First-principles data

With vdW-DF-cx, we obtain for an ultrathin sheet of 2H-MoTe₂ (2 layers) a calculated band gap Eg of 1.00 eV. Measurements on MoTe2 (P63/mmc) find an optical gap of 1.1 eV (nanostructure, 1 layer, absorption spectrum).
With LDA, we obtain for B₆N₃AsP₂ (P31m, trigonal) a calculated band gap Eg of 0.24 eV.
Calculations on Sc₃InGa₂N₆ (C2, monoclinic) with r²SCAN yield a calculated band gap Eg of 2.14 eV.
Calculations on In2TeS (Pmn21) with HSEsol yield a calculated band gap Eg of 1.73 eV.
Calculations on a (10-10)-oriented film of BaMg₂ (about 11 Å thick, with In for the outermost Mg) with LDA yield a calculated band gap Eg of 0.00 eV.
With HSE06@PBE, we obtain for the (10-10) surface of wurtzite GaN (P63mc) (8.4 Å film) a calculated band gap Eg of 2.64 eV. When bulk GaN (2H, P63mc) is measured, the band gap is 3.44 eV (direct).
Calculations on the (100) surface of FePtGeSi (P21) (14.2 Å film) with GGA-PBE (remark: doubtful) yield a calculated band gap Eg of 0.00 eV.
Calculations on NaBiSe₂ (I4₁/amd, tetragonal) with mBJ (remark: doubtful: the k-points may have missed a band edge, or a crossing of bands) yield a calculated band gap Eg of 0.85 eV.
With r2SCAN+D3(BJ), we obtain for an ultrathin sheet of Hf₂ZrS₄Te₂ (C2/m, monoclinic) (2 layers) a calculated band gap Eg of 0.72 eV.
With HSE06@PBE, we obtain for a Ta₂O₅(0 1 0) slab (Cmmm, orthorhombic) (12.9 Å film) a calculated band gap Eg of 2.82 eV. When bulk Ta2O5 (phase not stated) is measured, the band gap is 4.0 eV.
Calculations on Zn2SeS (Pmn21) with HSE yield a calculated band gap Eg of 2.83 eV.
With HSE06@PBE, we obtain for an ultrathin sheet of ordered WS₁.₅Se₀.₅ (Pm, monoclinic) (2 layers) a calculated band gap Eg of 1.77 eV.